MnAl in Pm-3m (+1% biaxial strain in the (111) plane) was studied in GGA-PBEsol, where its V/N equals 13 Å³/atom.
Ga<sub>3</sub>AsSb<sub>2</sub> in P3m1 was studied in LDA, where its V/N equals 26 Å³/atom.
Within r²SCAN, AlP in P42/mnm is found to have a V/N of 21 Å³/atom.
SnH<sub>4</sub> in C2/c (at a pressure of 2 GPa) was studied in HSE06+D3, where its V/N equals 12 Å³/atom.
Within rigid-ion Morse (force field), ordered Si<sub>0.75</sub>Ge<sub>0.25</sub>O<sub>2</sub> in P-4 (remark: doubtful) is found to have a V/N of 18 Å³/atom.
Within r²SCAN, ordered Sn<sub>0.2</sub>Ge<sub>0.4</sub>Si<sub>0.4</sub> in Cm is found to have a V/N of 24 Å³/atom.
ordered NbSe<sub>0.5</sub>S<sub>0.5</sub> in Pmm2 was studied in GGA-PBEsol, where its V/N equals 16 Å³/atom.
Cu<sub>3</sub>Ir<sub>4</sub>Si<sub>2</sub> in P-3m1 was studied in r2SCAN+SOC, where its V/N equals 13 Å³/atom.
Sr<sub>2</sub>LaNbO<sub>6</sub> in C2/m was studied in HSE, where its V/N equals 15 Å³/atom.
CaYIrRh3 in R3m was studied in CHGNet 0.3.0 (machine-learned potential), where its V/N equals 18 Å³/atom.
Within HSE, Ga<sub>2</sub>AlPSb<sub>2</sub> in P3m1 (ε<sub>biax</sub> = +2% in the (10-10) plane) is found to have a V/N of 27 Å³/atom.
Within HSE03, ZrTiRh in P4/nmm is found to have a V/N of 17 Å³/atom.
Within r²SCAN, chalcopyrite MgGeP<sub>2</sub> (ε<sub>biax</sub> = +1% in the (100) plane) is found to have a V/N of 22 Å³/atom.
LaAuGa<sub>6</sub> in P4/mmm (at a pressure of 15 GPa) was studied in HSE12s, where its V/N equals 17 Å³/atom.
BiInSb2S6 in Cm (at 4 GPa) was studied in r2SCAN+D3(BJ), where its V/N equals 22 Å³/atom.
CdTe in R3m was studied in mBEEF, where its V/N equals 35 Å³/atom. Measurements on CdTe (F-43m) find a volume of 34.01 Å³/atom (diffraction).